First-principles data

DFT (r2SCAN) run on MoVAs2 (space group Pmc2_1) finished: lowest E_f (antisite pair) = -0.04 eV
r2SCAN+rVV10 run on Ag2CeTl2Te4 (space group C2/m) finished: elastic shear modulus = 15 GPa, Young's modulus E = 40 GPa
a search for surface states (r2SCAN) run on SnZnCu2Se2S2 (space group Fmm2) (remark: a learned potential puts a cut that couldn't be used 0.10 J/m² lower) finished: calculated portion of the bandgap spanned by surface states = 0.14 eV
band alignment (HSE06, as a correction to r2SCAN+U+rVV10) run on NiY2BaO5 (013) (space group Immm) (remark: from the mean of two faces 0.6 eV apart; about 1.0 eV less on a face of like energy) finished: HSE06 conduction band offset relative to InP for the most stable surface = 2.67 eV
RPBE run on TiN (100) finished: DFT-RPBE adsorption energy E_ads of N = 1.32 eV
DFT (r2SCAN) run on Ni6Er3Si2 (310) (space group Im-3m), no spin finished: surface energy = 1.93 J/m2
the study of adsorption in HSE06+D4 (starting from r2SCAN's structures) run on CsCr5S8 (space group C2/m), (20-1) surface finished: hydrogen adsorption energy E_ads at the HSE06-D4 level = 0.49 eV
DFT (r2SCAN) run on Ga2TaTi3N2 (space group P3m1), neutral Ga-site vacancy finished: total magnetic moment change ΔM upon vacancy formation = 0.00 Bohr magnetons
DFT (r2SCAN) run on NbB (space group Fm-3m) finished: volume per atom = 12.2 A^3/atom [measured: NbB (Cmcm): volume 11.39 Å³/atom (diffraction)]
r2SCAN+rVV10 run on RuMo2Se4 (space group P-1) finished: elastic shear modulus = 33 GPa, Young's modulus E = 82 GPa
DFT (r2SCAN) run on chalcostibite CuSbS2, neutral S-site vacancy finished: total magnetic moment change ΔM upon vacancy formation = 0.00 Bohr magnetons
r2SCAN+rVV10 run on Cs6K7 (space group P63/mmc), (10-12) surface finished: surface energy = 0.12 J/m2
hybrid DFT (HSE06) run on zincblende MgSe finished: calculated band-gap energy = 3.67 eV [measured: band gap 4.05 eV (zinc blende, 300 K)]
r2SCAN+rVV10 run on ScNi2Al (space group Fm-3m) finished: elongation ratio of the Wulff shape = 1, equilibrium morphology flatness = 1, weighted surface energy γ̄ (Wulff shape) = 1.871 J/m2, nanoparticle formation energy (size 5 nm) = -0.412 eV per atom, sphericity Ψ of the equilibrium particle shape = 0.92
DFT (r2SCAN) run on Y4C5 (space group P2/m), no spin finished: volume per atom = 16.1 A^3/atom
r2SCANh run on Ca16Ge15O46(CO2) (space group P-1) finished: volume per atom = 10.4 A^3/atom